First-principles data

As measured, Sr2CuWO6 (I4/m) has a volume of 12.32 Å³/atom (diffraction).
Task: estimate the WC result for Sr2CuWO6 (space group I4/m) (remark: doubtful).
Answer: cell volume per atom 12.3 Å³ per atom

Q: What does GGA-PBE give for orthorhombic W2IrAg (space group Pmm2, orthorhombic)?
A: The ρ_calc is 17.68 g/cm3, the mean nearest-neighbor separation is 2.780 angstrom, the a is 2.784 angstrom, the unit-cell edge length b is 4.535 angstrom, the lattice parameter c is 4.968 angstrom and the average Ag-site bond length (12 nearest neighbors) is 2.813 angstrom.

Q: What does rev-vdW-DF2 give for monoclinic SiWO5 (space group Pm, monoclinic) (+0.5% equibiaxial strain in (001))?
A: The E_strain is 0.193 meV atom⁻¹ and the average of the two in-plane principal stresses (tension taken as positive) is 0.540 GPa.

Q: What does r²SCAN give for orthorhombic AuFeOSe (space group Cmme, orthorhombic) (remark: doubtful: it includes the strain energy of another functional's geometry)?
A: The formation enthalpy is -0.41 eV per atom.

Task: estimate the r²SCAN result for monoclinic Pb3ZrTi2O9 (space group Pm, monoclinic) (-1.5% uniaxial strain parallel to [010]) (remark: doubtful).
Answer: effective mass of electrons 1.23 m_0

Q: What does GGA-PBEsol give for tetragonal Mg2ScNbO6 (space group P4/mmm, tetragonal)?
A: The cell volume per atom is 12.4 Å³ per atom.

Q: What does PBE+U give for monoclinic Sr3BiNiO6 (space group C2/c, monoclinic)?
A: The cell volume per atom is 15.8 Å³ per atom.

Q: What does r2SCAN+D3(BJ) give for monoclinic Pt2S2SeTe (space group C2/m, monoclinic) (+0.5% uniaxial strain parallel to [010])?
A: The maximum first-shell Te–neighbour separation r_max is 2.680 angstrom and the average transverse strain is -0.474 %.

Task: estimate the LDA result for tetragonal PbSrTi2O6 (space group P4mm, tetragonal) (remark: doubtful: it includes the strain energy of another functional's geometry).
Answer: formation enthalpy -3.10 eV per atom

Task: estimate the r²SCAN result for monoclinic TiTaAl2 (space group C2/m, monoclinic).
Answer: average DOS within approximately ±0.4 eV of the Fermi level 0.569 states/eV per atom

Task: estimate the PET-OMat-S (machine-learned potential) result for orthorhombic HfV3O8 (space group Immm, orthorhombic).
Answer: min. optical phonon freq. at Γ (imag. as negative) 76.22 cm^-1

Q: What does r²SCAN give for monoclinic Ni2GeSi (space group P21/m, monoclinic) (-1% equibiaxial strain in (001))?
A: The average DOS within approximately ±0.4 eV of the Fermi level is 0.273 states/eV per atom.

Q: What does GLLB-SC give for tetragonal Mg2ZnO3 (space group I4/mmm, tetragonal)?
A: The mh* (harmonic average over directions) is 0.923 m_0.

In experiments on Ag3Sb (Pmm2), the volume is 18.93 Å³/atom (diffraction).
Q: What does AM05 give for dyscrasite (Ag3Sb) (space group Pmm2, orthorhombic)?
A: The cell volume per atom is 18.8 Å³ per atom.

Q: What does GGA-PBEsol give for AgRu (space group P-6m2)?
A: The formation enthalpy is 0.59 eV per atom.

Q: What does MACE-MPA-0 (machine-learned potential) give for rhombohedral KNbO3 (space group R3m, rhombohedral)?
A: The c44 is 25.88 GPa, the VRH Poisson's ratio is 0.361, the polycrystalline longitudinal elastic wave velocity vl is 5.549 km s⁻¹, the speed of sound (shear waves, polycrystal) is 2.589 km s⁻¹ and the Debye temperature (elastic) is 362.5 K.

Q: What does GGA-PBE give for antiperovskite MgCNi3 (-1.6% uniaxial strain parallel to [001])?
A: The average DOS within approximately ±0.2 eV of the Fermi level is 0.873 states/eV per atom, the E_strain is 2.411 meV atom⁻¹ and the applied uniaxial stress (σ > 0 for tension) is -4.481 GPa.

Q: What does PW91 give for a sheet of FeI2 (+2.4% biaxial strain in its plane)?
A: The net magnetization is 1.33 Bohr magnetons per atom.

Q: What does HSE give for rhombohedral BeZn3S3Se (space group R3m, rhombohedral)?
A: The theoretical electronic band gap is 3.11 eV.

Q: What does HSE give for hexagonal Na2ThF6 (space group P-62m, hexagonal)?
A: The theoretical electronic band gap is 9.12 eV.

Q: What does LDA give for orthorhombic Y3In5N8 (space group Cmm2, orthorhombic)?
A: The a is 6.646 angstrom, the unit-cell edge length b is 9.459 angstrom, the lattice parameter c is 6.545 angstrom, the ρ_calc is 7.692 g/cm3, the mean nearest-neighbor separation is 2.307 angstrom and the minimum distance from N to its nearest neighbors is 2.252 angstrom.

Task: estimate the PET-OMAD-S (machine-learned potential) result for rhombohedral Hf2Zr3N5 (space group R-3m, rhombohedral).
Answer: arithmetic mean of the Voigt and Reuss shear moduli 142.1 GPa, E_Hill 358.8 GPa, c11 429.1 GPa, c12 139.4 GPa, c13 186.6 GPa and c33 378.9 GPa

Task: estimate the WC result for zinc-blende SiGe.
Answer: effective mass of electrons 0.27 m_0

Task: estimate the PBE+U result for monoclinic Ba2Mn2CoF10 (space group C2/m, monoclinic).
Answer: net magnetization 0.00 Bohr magnetons per atom